In experiments on BP (F-43m), the volume is 11.77 Å³/atom (diffraction). BP (#194) was studied in GFN1-xTB (tight binding) (remark: doubtful: it relaxed to a cell whose proportions differ from the given one's by over 8%), where its average volume per atom equals 10.7 A^3/atom.
ordered HgSe0.75Te0.25 (#8) was studied in optB88-vdW (remark: without LO-TO splitting), where its highest phonon wavenumber at q = 0 (without LO–TO splitting) equals 161 1/cm.
Within DSH, Hg3PI3 (#6) is found to have a calculated smallest valence-to-conduction band gap at the same k-point of 1.927 eV.
TaZrVN3 (#143) was studied in vdW-DF-cx (remark: doubtful: it includes the strain energy of another functional's geometry), where its E_form equals -1.35 eV atom⁻¹.
Zn3CoN (#123) was studied in HSE12s, where its total magnetic moment per atom equals 0.44 μB/atom.
Within M06, In2Ga2S5Se (C2) is found to have a calculated energy band gap of 1.43 eV.
Within r²SCAN, Ti2PdAgAl2 (#187) is found to have an electron-phonon resistivity at 300 K of 43.5 μΩ-cm.
Rh2ZnAl (#225) was studied in HSE06 (remark: without LO-TO splitting), where its highest phonon wavenumber at q = 0 (without LO–TO splitting) equals 300 1/cm.